Computed values

1. (0 0 1) α-cristobalite silica surface in No. 92, 8.8 Å thick film: r2SCAN (remark: doubtful: it includes the strain energy of another functional's geometry) surface energy 2.21 J/m2; vs expt.: SiO2 (phase not stated): mean surface energy = 0.287 J/m² (surface free energy in vacuo)
2. cubic Na$_3$LiO$_2$ in No. 224: PBEsol density 2.328 g/cm³, mean distance to the nearest neighbour 2.321 Å, lattice constant a 5.359 Å, mean distance from Na to its 4 nearest neighbours 2.321 Å, mean distance from Li to its 4 nearest neighbours 2.321 Å
3. orthorhombic Ge$_3$SiO$_8$ in No. 47, Ge-site Bi ($\mathrm{Bi_{Ge}}$) (site 1 of 3), 1 of 9 replaced: PBE+D3 (remark: doubtful) net spin moment of the cell 0.070 μB, largest spin moment on one atom 0.017 μB
4. (1 1 0) half-Heusler TaFeSb surface in No. 216, 18.9 Å thick film: PBE (remark: doubtful) work function 4.19 eV
5. monoclinic tantalum pentoxide (Ta$_2$O$_5$) in No. 12: HSE06@PBE calculated widest gap near the Fermi level 4.960 eV, calculated gap between filled and empty levels 4.960 eV; vs expt.: Ta2O5 (phase not stated): band gap = 3.9 eV
6. (1 1 0) zinc-blende SnGe surface, H-terminated 6.6 Å slab: r²SCAN+rVV10 electron affinity 3.72 eV
7. trigonal Te in P3121, (0001) surface, 8.0 Å film: PBEsol (remark: doubtful) mean distance to the nearest neighbour 2.902 Å, shortest distance between two atoms 2.902 Å
8. (1 1 0) monoclinic Fe$_5$Co$_2$ surface in No. 12, 7.7 Å thick film: PBEsol (remark: doubtful) density of states within about 0.2 eV of the Fermi level 0.886 states/eV per atom, spin polarisation near the Fermi level -56.47 %
9. orthorhombic YScInN$_3$ in No. 44: PBE mean electron effective mass 0.40 m_e
10. (11$\bar{2}$0) layered lithium cobalt oxide surface, 8.5 Å thick film: LDA calculated band gap 0.00 eV
11. Bi3SbTe6 in Cm, sheet, 1 layer: MACE-MPA-0+D3(BJ) (machine-learned potential) cleavage energy 0.49 J/m2
12. (1 1 0) chalcopyrite InGaP$_2$ surface in No. 122, 6.0 Å thick film: PBE ionization energy 5.29 eV
13. trigonal HfZrCN in No. 156, neutral Hf-on-Zr antisite ($\mathrm{Hf_{Zr}}$), periodic cell with 36 atoms: PBE density of states within about 0.4 eV of the Fermi level 0.304 states/eV per atom
14. (1 1 0) bcc tantalum surface, 7.0 Å thick film: LDA (remark: doubtful: it includes the strain energy of another functional's geometry) surface energy 2.70 J/m2; vs expt.: Ta (bcc, Im-3m): mean surface energy = 2.8 J/m²
15. trigonal W$_2$S$_2$SeTe in No. 156, neutral Se-on-Te antisite ($\mathrm{Se_{Te}}$), 24-atom cell, chemical potentials of the pure elements: r²SCAN+D3(BJ) formation energy -1.09 eV
16. orthorhombic Ni$_2$GeSi in No. 25: r2SCAN density of states within about 0.4 eV of the Fermi level 0.283 states/eV per atom
17. (1 1 0) tetragonal MgZnO$_2$ surface in No. 123, 6.4 Å thick film: PBE+D3 (remark: doubtful: it includes the strain energy of another functional's geometry) surface energy 1.09 J/m2
18. (1 0 0) orthorhombic InGa$_2$N$_3$ surface in No. 36, 5.0 Å thick film: PET-OMAD-S (machine-learned potential) surface energy 1.75 J/m2
19. (11$\bar{2}$0) trigonal Sn$_2$GeSeTe$_2$ surface in No. 156, 4.3 Å thick film: revTPSS (remark: doubtful: it includes the strain energy of another functional's geometry) surface energy 0.20 J/m2
20. hafnium oxide (HfO$_2$), thin (001)-oriented layer, ~8 Å thick, outermost Hf replaced by Ge: PBEsol electron affinity 4.47 eV
21. orthorhombic antimony trisulfide (Sb$_2$S$_3$) in No. 62, S-site P ($\mathrm{P_{S}}$) (2-fold site), 8.33% P-doped: PBE+D3(BJ) lattice constant a 11.29 Å, lattice constant b 3.835 Å, lattice constant c 10.70 Å, mean distance from the doped site to its 2 nearest neighbours 2.605 Å, change in volume per atom -1.125 %
22. (1 0 0) orthorhombic CsTlP$_2$S$_6$ surface in No. 44, 14.2 Å thick film: MACE-MPA-0 (machine-learned potential) surface energy 0.07 J/m2
23. (0 1 0) orthorhombic PtNiSi$_2$ surface in No. 26, 17.2 Å thick film: SevenNet-l3i5 (machine-learned potential) surface energy 1.83 J/m2
24. (11$\bar{2}$0) trigonal CdZnSSe surface in No. 156, 4.1 Å thick film: PBEsol calculated smallest direct gap 2.467 eV; vs expt.: Cd0.5Zn0.5S0.5Se0.5 (wurtzite, P63mc): band gap = 2.43 eV (film, 300 K, optical transmission)